Simulation summary

rutile-type silicon dioxide
functional: rVV10
remark: doubtful: it includes the strain energy of another functional's geometry
E_f: -2.7 eV per atom
observed: formation enthalpy = -874.4 kJ/mol (stishovite, 298 K)

1T-platinum diselenide
functional: PET-OMat-S (machine-learned potential)
remark: doubtful: it includes the strain energy of another functional's geometry
E_f: -0.4 eV per atom

trigonal C3GeSi3Sn in P3m1
functional: SCAN
remark: doubtful: it includes the strain energy of another functional's geometry
E_f: 0.4 eV per atom

rhombohedral CdMg5O6 in R3
functional: MACE-MPA-0 (machine-learned potential)
E_f: -2.5 eV per atom

hexagonal chromium disilicide
functional: r2SCAN
remark: doubtful: it includes the strain energy of another functional's geometry
E_f: -0.2 eV per atom
observed: formation enthalpy = -80 kJ/mol (298 K)

orthorhombic Al2As3Ga in Imm2
functional: MACE-MPA-0 (machine-learned potential)
E_f: -0.4 eV per atom

monoclinic Ga6N5P in Cm
functional: SevenNet-l3i5 (machine-learned potential)
E_f: -0.3 eV per atom

MgSiO3 in C2/m
functional: r2SCAN
E_f: -3.0 eV per atom
observed: MgSiO3 (I): formation enthalpy = -1548.9 kJ/mol (298.15 K, HF solution calorimetry)

monoclinic PTe2TiZr in C2/m
functional: PBE+D3(BJ)
E_f: -1.0 eV per atom

WC-type tungsten mononitride
functional: PET-OMAD-S (machine-learned potential)
E_f: -0.3 eV per atom
observed: formation enthalpy = -24.5 kJ/mol (δ, WC-type, 298 K)

HfZrSnGeO8 in Pm
functional: SevenNet-l3i5 (machine-learned potential)
E_f: -2.5 eV per atom

monoclinic C6Mo3NbTa4 in Pm
functional: PET-OMat-S (machine-learned potential)
E_f: -0.4 eV per atom

Pd2TeSe3 in P21
functional: PBE+rVV10L
remark: doubtful: it includes the strain energy of another functional's geometry
E_f: -0.3 eV per atom

tetragonal AgZr2 in I4/mmm
functional: r2SCAN
remark: doubtful: it includes the strain energy of another functional's geometry
E_f: -0.1 eV per atom

cubic BiCs12Sb3 in Pm-3m
functional: PET-OMAD-S+D3(BJ) (machine-learned potential)
E_f: -0.5 eV per atom

monoclinic Al4O8PbSn in Pm
functional: SevenNet-0+D3(BJ) (machine-learned potential)
E_f: -2.6 eV per atom

rhombohedral AlInO6Y2 in R3
functional: LDA
E_f: -3.3 eV per atom

monoclinic AlAs4Ga3 in Cm
functional: SCAN
remark: doubtful: it includes the strain energy of another functional's geometry
E_f: -0.4 eV per atom

monoclinic MgSb2O6 (magnesium antimonate) in C2/m
functional: PBEsol
E_f: -1.7 eV per atom
observed: MgSb2O6 (bystromite (tetragonal), P42/mnm): formation enthalpy = -1743 kJ/mol (powder, 298.15 K, high-temperature oxide melt solution calorimetry)

hexagonal CoCu in P-6m2
functional: PBEsol
E_f: 0.2 eV per atom

orthorhombic Bi2BrClO4Sr2 in Amm2
functional: PBEsol
remark: doubtful: it includes the strain energy of another functional's geometry
E_f: -2.0 eV per atom

trigonal AlCN2Ti4 in P3m1
functional: LAK
E_f: -1.3 eV per atom

trigonal Hf2Se8TiZr in P-3m1
functional: r2SCAN
remark: doubtful: it includes the strain energy of another functional's geometry
E_f: -1.5 eV per atom

monoclinic BaHfLa2O6 in P2_1/c
functional: PBEsol
E_f: -3.4 eV per atom